Ruddlesden-Popper Ca2MnO4 (I41/acd): theory against experiment

Lattice constant a
- lab: 5.187 Å (300 K, neutron powder diffraction)
- calculated, PBE+U: 5.229 Å

Lattice constant c
- lab: 24.123 Å (300 K, neutron powder diffraction)
- lab: 24.082 Å (X-ray powder diffraction)
- calculated, PBE+U: 24.41 Å